Computed values

compound  space group  case  method  remark  volume [Å³/atom]  experiment
Ni2RhRu2Ti5  No. 166  -  DFT-PBEsol  -  13.8  -
Al4Pt2TiW  No. 25  biaxially strained by -2% in the (001) plane  DFT-PBEsol  -  14.7  -
AgCuGeHgTe4  No. 82  uniaxial strain ∥ [110]: +1.6%  optPBE-vdW  -  32.0  -
Al4Ge2La3  No. 12  -  r2SCAN+SOC  -  24.3  -
Se3TeV2  No. 187  -  r2SCAN+rVV10  -  22.0  -
Mo3Re2V2  No. 12  -  DFT-PBEsol  -  14.4  -
Bi4CdPd3Sr2  No. 115  -  DFT-r2SCAN  -  26.6  -
CuNiPdSi3Y3  No. 174  biaxially strained by +1.2% in the (0001) plane  DFT-HSE06  -  17.9  -
InTe2  C2/m  -  DFT-r2SCAN  doubtful: it relaxed to a cell whose proportions differ from the given one's by over 8%  33.7  -
AlN2Ti7  No. 225  -  BEEF-vdW  -  14.3  -
PtSiGe  Imma  -  MACE-MPA-0 (machine-learned potential)  -  17.6  -
MgMnSe2  No. 115  at 6 gigapascals  DFT (LDA)  -  22.7  -
Cl4CrLi2  No. 12  -  SevenNet-l3i5 (machine-learned potential)  -  20.5  Cl4CrLi2 (C2/c): volume = 20.39 Å³/atom (diffraction)
FeIr3Mn4  No. 139  -  MACE-MPA-0 (machine-learned potential)  -  13.6  -
Nb4W5  No. 12  -  DFT-PBEsol  -  16.4  -
Cd3Se2Sn2Te3  No. 12  biaxially strained by -0.75% in the (001) plane  DFT-HSE06  -  27.7  -